Computed values

DFT-PBEsol run on GaKGeO₄ in #5 finished: cell volume per atom = 16.2 Å³/atom
DFT-r2SCAN run on In₄CuAg₂ in #12, 1 GPa finished: cell volume per atom = 20.9 Å³/atom
rVV10 run on Re₂Zr₂STe₇ in #156 finished: cell volume per atom = 28.1 Å³/atom
vdW-DF3-opt2 run on gallium chloride in #2 finished: cell volume per atom = 28.1 Å³/atom; vs experiment: GaCl3 (C2/m): volume 29.31 Å³/atom (diffraction)
MS-B86bl run on rutile-type ruthenia, ε_biax = +1% in the (110) plane finished: cell volume per atom = 10.7 Å³/atom; vs experiment: unstrained RuO2 (P42/mnm): volume 10.46 Å³/atom (diffraction)
BEEF-vdW run on cobalt metastannate in #148, uniaxial strain ε = -2% along [0001] finished: cell volume per atom = 11.8 Å³/atom
DFT-r2SCAN run on Pt₃Pd₅V₄ in #5 finished: cell volume per atom = 14.3 Å³/atom
MACE-MPA-0 (machine-learned potential) run on Cd2HgZnSe4 in Pm finished: cell volume per atom = 28.7 Å³/atom